DFT-PBEsol run on hexagonal SnGe (space group #186) finished: E − E(P3m1) = -31.35 meV/atom
DFT-PBEsol run on monoclinic Al2Ga3InN6 (space group #6), +2% uniaxial strain along [010], other dimensions held (remark: doubtful) finished: hole eff. mass (directional harmonic avg.) = 0.513 mₑ
DFT-PBEsol run on tetragonal Ru2GdGe2 (space group #139), +0.5% biaxial strain in the (001) plane finished: unit-cell parameter a = 4.233 Å, c lattice constant = 9.802 Å, theoretical density = 9.543 g/cm^3, average distance from each atom to its closest neighbor = 2.583 Å, minimum distance from Gd to its nearest neighbors = 3.238 Å, largest Gd–ligand distance in the first coordination shell = 3.621 Å [experiment: unstrained Ru2GdGe2 (I4/mmm): a = 4.232, c = 9.88 Å (single crystal, 300 K, single-crystal X-ray diffraction)]
PET-OMat-S (machine-learned potential) run on orthorhombic Mo2NbW (space group #44) finished: frequency of the lowest Γ-point optical mode (negative values denote imaginary frequencies) = 148.5 cm-1
DFT (LDA) run on orthorhombic VTa3C4 (space group #47) finished: computed E_gap = 0.0 eV
PET-MAD-S 1.6+D3(BJ) (machine-learned potential) run on orthorhombic GaScYN3 (space group #47) finished: B0 = 189 GPa
DFT-PBE run on rhombohedral perovskite BiAlO3 finished: average volume per atom = 12 Å³ per atom
DFT-PBEsol run on tetragonal Sr4As2O (space group #139), -1.5% uniaxial strain along [110] (remark: doubtful) finished: mean high-frequency relative permittivity = 8.656
DFT-PBE run on monoclinic IrRu4 (space group #8), -3% uniaxial strain along [010] finished: computed E_gap = 0.0 eV
SevenNet-l3i5 (machine-learned potential) run on tetragonal ZrHfSr2O6 (space group #124), -0.75% biaxial strain in the (001) plane finished: average volume per atom = 14 Å³ per atom
DFT-PBE run on double perovskite LaNaCs2Cl6 (remark: without LO-TO splitting) finished: top zone-centre optical mode = 264 cm-1
DFT-PBEsol run on orthorhombic TiSn2SiO8 (space group #35) (remark: without LO-TO splitting) finished: top zone-centre optical mode = 794 cm-1
DFT (LDA) run on monoclinic RuWSi4 (space group #12) finished: computed E_gap = 0.0 eV
DFT-PBEsol run on trigonal ZnMnTe2 (space group #164) (remark: doubtful) finished: c lattice constant = 6.434 Å
PET-OMat-S (machine-learned potential) run on hexagonal NiPtPd2Ge2 (space group #187) finished: elastic modulus C44 = 34.68 GPa
DFT-PBEsol run on Ti2SiGe3 (space group C222), -2% biaxial strain in the (001) plane finished: strain energy per atom = 11.57 meV/atom, mean in-plane stress σ∥ (positive = tensile) = -6.391 GPa
DFT-PBEsol run on monoclinic MnLi2O2F (space group #9), +2% biaxial strain in the (001) plane finished: unit-cell parameter a = 5.164 Å, lattice parameter b = 8.916 Å, c lattice constant = 5.033 Å, theoretical density = 3.686 g/cm^3, average distance from each atom to its closest neighbor = 1.949 Å, minimum distance from O to its nearest neighbors = 1.899 Å
DFT-PBEsol run on rhombohedral Cd7S4Se3 (space group #160) finished: average volume per atom = 26 Å³ per atom
DFT-PBE run on FeTi2CSn (space group P4/mmm) (remark: not the ground state) finished: enthalpy of formation = -0.4 eV per atom
DFT-PBEsol run on orthorhombic Ba5P4 (space group #62), +0.8% uniaxial strain along [001] finished: largest Ba–ligand distance in the first coordination shell = 4.008 Å, average transverse strain = -0.203 %
PET-OMAD-S (machine-learned potential) run on rock-salt PbSe (space group #225) finished: average volume per atom = 28 Å³ per atom [experiment: volume = 28.45 Å³/atom (120 K, diffraction)]
DFT-PBEsol run on LiAgP2S6 (space group C2), -0.5% biaxial strain in the (010) plane finished: electron effective mass = 1.74 mₑ
GW (G0W0 from PBE) run on wurtzite BAs (space group #186) finished: computed E_gap = 1.7 eV [experiment: BAs (cubic, F-43m): band gap = 1.81 eV]
MEAM (force field) run on orthorhombic CoFe2Mn (space group #71) finished: average volume per atom = 12 Å³ per atom